Computed values

Experiment gives Cs2O (R-3m) a band gap of 2.0 eV.
Task: estimate the LDA result for anti-CdCl2-type cesium oxide.
Answer: calculated VBM–CBM gap 1.10 eV

As measured, Ag1 As1 Hg1 S3 (Cc) has an optical gap of 1.9 eV (at an unstated temperature).
Q: What does PBEsol give for Ag1 As1 Hg1 S3 in Cc?
A: The calculated VBM–CBM gap is 1.09 eV.

In the lab, bulk YNbO4 (monoclinic fergusonite, C2/c) shows a band gap of 4.55 eV (powder, UV-vis diffuse reflectance).
Q: What does r²SCAN give for the (001) surface plane of yttrium niobate (YNbO4) in P2/c (10.5 Å film)?
A: The calculated VBM–CBM gap is 3.87 eV.

Q: What does HSE06@PBE give for the (11-20) surface plane of CuPt-ordered GaAlAs2 (6.0 Å film)?
A: The calculated VBM–CBM gap is 0.82 eV.

Experimentally, bulk LiAl (NaTl type, Fd-3m) has a band gap of 0 eV (metallic, no gap).
Q: What does r²SCAN give for the (110) surface plane of beta-lithium aluminide in Fd-3m (11.2 Å film)?
A: The calculated VBM–CBM gap is 0.00 eV.

Task: estimate the LDA result for a nanosheet of Se1 Te1 W1 in P63mc (2 layers).
Answer: calculated VBM–CBM gap 0.80 eV

Q: What does HSE06@PBE give for a nanosheet of Bi1 Te3 Y1 in R3m (2 layers)?
A: The calculated VBM–CBM gap is 0.86 eV.

Q: What does PBE0@PBE give for Cd9 Hg1 S12 Zn2 in Cm?
A: The calculated VBM–CBM gap is 2.80 eV.

Task: estimate the HSE06 result for the (001) surface plane of calcium carbide (CaC2) in I4/mmm (12.7 Å film).
Answer: calculated VBM–CBM gap 2.99 eV

When SnO2 (rutile, P42/mnm) is measured, the band gap is 3.8 eV (powder, UV-vis-NIR diffuse reflectance).
Q: What does r²SCAN give for tin dioxide (SnO2) in P3121?
A: The calculated VBM–CBM gap is 2.40 eV.

Experiment gives GaSb (F-43m) a band gap of 0.7 eV (cubic, 300 K).
Q: What does r2SCAN+rVV10 give for gallium antimonide (GaSb)?
A: The calculated VBM–CBM gap is 0.48 eV.

Q: What does LAK give for B4 C4 Ce1 La1 in P4/m?
A: The calculated VBM–CBM gap is 0.00 eV.